DFT results

crystal  symmetry  system  theory  volume per atom [Å^3/atom]  experiment
ClHNa2  #166  (10-10)-plane biaxial strain: -0.5%  PBEsol+D3(BJ)  17  -
wurtzite BP  -  -  PBE+D4  11  BP (F-43m): volume = 11.77 Å³/atom (diffraction)
ordered Sn0.25Ge0.5Si0.25O2  #47  -  DFT (PBE)  10  -
ordered Zr0.25Hf0.75Si  #25  -  MACE-MPA-0 (machine-learned potential)  18  -
ordered AlTe0.25Se0.25S0.5  #156  P3m1 ordering, 25% unlike pairs  PET-OMAD-S+D3(BJ) (machine-learned potential)  23  -
ordered HfSe0.75S1.25  #156  -  PBE+D3(BJ)  23  -
Al2O6SrTi  #155  at 6 gigapascals  rigid-ion Morse (force field)  10  -
Co2Ge3Pt4  #38  -  DFT (PBE)  15  -
Cs2HgO2  #139  (001)-plane biaxial strain: +2%  DFT (PBEsol)  29  unstrained Cs2HgO2 (I4/mmm): volume = 27.46 Å³/atom (diffraction)
wurtzite AlAs  #186  -  PBE+D4  23  AlAs (F-43m): volume = 22.67 Å³/atom (diffraction)
ordered Cd0.6Hg0.4S0.4Te0.6  #8  (001)-plane biaxial strain: -1.5%  DFT (LDA)  29  -
CuGaS2  #123  under uniaxial strain of +1% in the [001] direction  DFT (PBEsol)  15  unstrained CuGaS2 (I-42d): volume = 18.72 Å³/atom (diffraction)